DFT results

Compound	Space group	Functional	Volume [Å³/atom]	observed
CsZn2(BO3)Cl2	#155	r²SCAN	23	-
Cu2CdSnTe2S2	#42	r²SCAN+rVV10	25	-
EuCuSF	#129	r²SCAN	16	volume = 16.85 Å³/atom (diffraction)
Gd3Bi5O12	#217	r²SCAN	17	-
GaV3O8	#8	r²SCAN+U	11	-
BaPrMn2O5	#123	r²SCAN	13	-
SrFeP2O7	#14	r²SCAN+U	13	-
calcium vanadate fluoride (Ca5V3O12F)	#2	r²SCAN	13	volume = 13.58 Å³/atom (diffraction)
kieserite-type FeSO4·H2O	-	r²SCAN+U	10	volume = 10.12 Å³/atom (193 K, diffraction)
stannous oxalate (SnC2O4)	#15	r²SCAN+rVV10	13	-
FeTiTaO6	#102	r²SCAN+U	11	-
Ruddlesden-Popper Sr3Fe2O6	#139	r²SCAN+U	14	-
CePt3Al2	#191	r²SCAN	18	volume = 17.75 Å³/atom (diffraction)
Ca6ZrO8	#225	r²SCAN	14	-
cerussite (PbCO3)	Pnma	r²SCAN	13	volume = 13.50 Å³/atom (diffraction)
ZrBr	R-3m	r²SCAN+rVV10	25	volume = 24.86 Å³/atom (diffraction)
CuMgGeO4	Imma	r²SCAN	10	-
BaCu(SeO3)2	#15	r²SCAN	17	volume = 16.47 Å³/atom (diffraction)
chalcopyrite lithium indium ditelluride	#122	r²SCAN+rVV10	33	-
NiTa3S6	#182	r²SCAN	17	-
SrAl2Ge2O8	P-3	r²SCAN	15	-
indium(II) telluride (InTe)	#194	r²SCAN+rVV10	36	InTe (Fm-3m): volume = 29.22 Å³/atom (diffraction)
Sn2IF3	#63	r²SCAN	23	volume = 22.97 Å³/atom (diffraction)
Ta5Se2	I4/mmm	r²SCAN+rVV10	19	-
La2Ti2O5S2	#139	r²SCAN	16	-
Sb5Se8	#216	r²SCAN+rVV10	31	-
La2Hf2O7	Cmc21	r²SCAN	15	-
Mn3PS8	#166	r²SCAN+rVV10	18	-
A15 Ta3Au	#223	r²SCAN	18	volume = 17.78 Å³/atom (diffraction)
CaLaMnSnO6	#1	r²SCAN+U	12	-
Ga2AlTe3	#12	r²SCAN+rVV10	31	-
PtSbSe	#198	r²SCAN	22	-